DFT results

Compound; Space group; Theory; Total magnetic moment per atom [Bohr magnetons per atom]; experiment
SnNi2Pu2; P4/mbm; DFT-r2SCAN; 0.00; -
AlV8Nb3; P3m1; DFT-r2SCAN; 0.00; -
EuZrP2; R-3m; DFT-r2SCAN; 0.00; -
C28H26CuN4O6; P-1; r2SCAN+rVV10; 0.02; -
Co2LaSi; R-3m; DFT-r2SCAN; 0.00; -
TcMg2Ac3O9; P-3m1; DFT-r2SCAN; 0.13; -
NpMg2Na3O6; C2/m; r2SCAN+U; 0.17; -
RhTi3Zr2; R-3m; DFT-r2SCAN; 0.00; -
CrScAsO6; P42nm; r2SCAN+U; 0.22; -
RhFeSi; P4/nmm; DFT-r2SCAN; 0.00; -
TlCu(SO4)(OH); P21/m; r2SCAN+U+rVV10; 0.11; -
Co2HfY2; Immm; DFT-r2SCAN; 0.00; -
Na3Tc2O6; C2/m; DFT-r2SCAN; 0.00; -
Pt6NiSb; Fmmm; DFT-r2SCAN; 0.16; -
Fe2NaI8; C2/m; r2SCAN+U+rVV10; 0.00; -
Mn3Ca8N8; C2/m; DFT-r2SCAN; 0.05; -
Ga3Co2Ca; Cmcm; DFT-r2SCAN; 0.00; -
YGdO2Te; I4mm; DFT-r2SCAN; 0.00; -
VNpTlO6; C2; DFT-r2SCAN; 0.11; -
PaIBr2; Imm2; r2SCAN+rVV10; 0.00; -
InMoOF2; P4/mmm; r2SCAN+U; 0.00; -
BaY3B4O12; R32; DFT-r2SCAN; 0.05; -
AlGa5Mn6; Cmmm; DFT-r2SCAN; 0.00; -
MnCuBr6; C2/m; r2SCAN+U+rVV10; 0.25; -
CoMn22C6; Fm-3m; DFT-r2SCAN; 0.03; -
MnBaKO4; Pnma; r2SCAN+U; 0.29; -
ScFeRbS3; Cmcm; DFT-r2SCAN; 0.00; -
Ni2MgTl3F9; P-3m1; r2SCAN+U; 0.00; -
Co3Y; R-3m; DFT-r2SCAN; 1.01; saturation moment per atom = 0.3125 μB (polycrystal, 4.2 K, magnetisation isotherms to 10 T)
Al4Cu3Fe; P4/mmm; DFT-r2SCAN; 0.00; -
Fe4MnHf5; P4/mmm; DFT-r2SCAN; 0.00; -
NH6VP2O6; Cmc21; r2SCAN+U+rVV10; 0.00; -